Compound	Space group	Case	Functional	Remark	Result	lab value
tetragonal rutile vanadium(IV) oxide (001) surface	-	4.3 Å film	SevenNet-0 (machine-learned potential)	-	specific surface energy 1.42 J/m2	-
ordered In0.5Ga0.5N	P3m1, No. 156	-	PET-OMat-S (machine-learned potential)	-	volume per atom 13.9 Å³/atom	-
diamond cubic elemental silicon	-	-	DFT-PBEsol	-	volume per atom 20.1 Å³/atom	volume = 20.02 Å³/atom (diffraction)
niobium-three-tin (111) surface	Pm-3m, No. 221	9.6 Å film	WC	doubtful: the k-mesh, or the interpolation on it, may be too coarse	density of states N(E) averaged over approximately EF ± 0.2 eV 1.076 states/eV per atom	-
CdHfO3	R3c	neutral O vacancy, 70-atom cell, from the pure elements	DFT (r2SCAN)	doubtful: it includes the strain energy of another functional's geometry	defect formation enthalpy ΔHf 5.10 eV	-
Zn6SeTe5	C2, No. 5	-	DFT-PBEsol	-	formation energy from the elements -0.43 eV/atom	-
NbWMoSi6	Imm2	neutral Si vacancy (next to 2 Mo, 2 Nb, 5 Si and 1 W), 27-atom cell	DFT-PBE	-	density of states N(E) averaged over approximately EF ± 0.4 eV 0.396 states/eV per atom	-
rock-salt lead monotelluride	Fm-3m, No. 225	Pb-site Sb, 12.5% Sb	DFT-PBEsol	doubtful: the moment doesn't fit the electron count, so bands are partly filled on this k-mesh	total spin magnetic moment of the cell 0.697 Bohr magnetons; largest atomic spin magnetic moment 0.160 Bohr magnetons	-
platinous oxide	P42/mmc, No. 131	-	hybrid DFT (HSE06)	-	computed energy band gap 1.00 eV	PtO (phase not stated): band gap = 1.3 eV (anodic passive film on the metal)
LiCl	-	(10-10) film, about 14 Å thick, with I for the outermost Cl	revPBE+D3(BJ)	-	electron affinity (EA) 1.73 eV	-
ordered AlP0.25As0.75	Amm2, No. 38	neutral As monovacancy (site 2 of 2), 32-atom cell	DFT (LDA)	doubtful: the moment doesn't fit the electron count, so bands are partly filled on this k-mesh	total spin magnetic moment of the cell 0.555 Bohr magnetons; largest atomic spin magnetic moment 0.162 Bohr magnetons	-
IrCuAl2	Cmme, No. 67	neutral Al monovacancy (12-fold site), 32-atom cell	DFT-PBE	-	density of states N(E) averaged over approximately EF ± 0.4 eV 0.219 states/eV per atom	-
MgCd3SSe3	R3m	-	SevenNet-l3i5 (machine-learned potential)	-	Hill-averaged shear modulus GH 15.79 GPa; E_Hill 42.57 GPa; c11 72.46 GPa; c12 36.35 GPa; c13 31.83 GPa; c33 75.22 GPa	-
ordered HgS0.5Se0.5 (11-20) surface	P3m1, No. 156	6.4 Å film	DFT (r2SCAN)	-	specific surface energy 0.21 J/m2	-
Ca2Si	Fm-3m	(111) surface, 12.4 Å film	DFT (r2SCAN)	-	IP 2.90 eV	-
ordered Ba0.25Sr0.75	Fm-3m, No. 225	-	PET-MAD-S 1.6 (machine-learned potential)	-	formation energy from the elements 0.00 eV/atom	-
Ga3AlN4	P3m1	neutral N vacancy (site 2 of 4), under +3% of biaxial strain in the (0001) plane, 32-atom cell, from the pure elements	DFT-PBEsol	-	defect formation enthalpy ΔHf 3.54 eV	-
Cu5Ag3	I4/mmm, No. 139	-	PET-MAD-S 1.6 (machine-learned potential)	-	K0 116 GPa	-
PtAgCuZn	-	(110) film, about 9 Å thick (on the ordered crystal's own axes), with Au for the outermost Ag	DFT (r2SCAN)	-	E_vac − EF 4.99 eV	-
L10 NiPt	P4/mmm	(110) surface, 5.8 Å film	DFT-PBE	doubtful	magnetic moment per atom 0.59 μ_B/atom	-
C15 HfNi2	-	Ni-site Pd, 1 in 16	DFT-PBE	-	ΔE_sub 0.00 eV	-
In5GaP6	P31m, No. 157	-	DFT-PBE	-	D_calc 4.517 g/cm3; avg. NN distance rNN 2.498 Å; lattice parameter along the a axis 7.189 Å; cell length c 6.814 Å; average distance between Ga and its 4 nearest neighbours 2.407 Å; average distance between In and its 4 nearest neighbours 2.576 Å	-
RuCoSi2 (100) surface	P21, No. 4	13.7 Å film	DFT-PBEsol	-	density of states N(E) averaged over approximately EF ± 0.2 eV 0.518 states/eV per atom; spin polarization near the Fermi level -9.89 %; largest atomic spin magnetic moment 0.575 Bohr magnetons	-
GaAl2BN4	Fmm2, No. 42	neutral antisite Ga on the Al sublattice (site 1 of 2), 32-atom cell	DFT-PBEsol	-	computed widest band gap in the vicinity of the Fermi level 2.795 eV; computed E_gap (HOMO-LUMO) 2.795 eV	-
diindium trioxide (010) surface	Pbcn, No. 60	5.5 Å film	DFT (r2SCAN)	-	avg. NN distance rNN 2.080 Å; film thickness (nucleus to nucleus) 4.757 Å; closest atom–atom distance 2.001 Å	-
HfZr	P-6m2	(11-20) surface, 9.7 Å film	MACE-MPA-0 (machine-learned potential)	-	specific surface energy 1.78 J/m2	-
WC-type MoN	P-6m2	-	DFT-PBEsol	-	lattice parameter along the a axis 2.842 Å; cell length c 2.823 Å; D_calc 9.244 g/cm3; avg. NN distance rNN 2.165 Å; closest atom–atom distance 2.165 Å	a = 2.86, c = 2.804 Å (WC type); MoN (phase not stated): density = 9180 kg/m³
SnSSe	P21/m, No. 11	free-standing 2D crystal, 2 layers	PBE+D3(BJ)	-	electron affinity (EA) 5.24 eV	-
fcc elemental ruthenium	-	substitutional Pt, 1 in 27	DFT-PBE	-	ΔE_sub -0.33 eV	-
ordered SrSe0.5S0.5	P4/nmm, No. 129	Se-site Sb (site 2 of 2), 25% Sb	DFT-PBEsol	doubtful	total spin magnetic moment of the cell 0.441 Bohr magnetons; largest atomic spin magnetic moment 0.130 Bohr magnetons	-
InGa2Al2As5	I-4m2	-	DFT-PBEsol	-	c13 50.53 GPa; c33 101.3 GPa; c44 47.93 GPa	-
ordered In0.5Ga0.5As (010) surface	Cm, No. 8	10.4 Å film	DFT-PBEsol	-	electron affinity (EA) 4.16 eV	-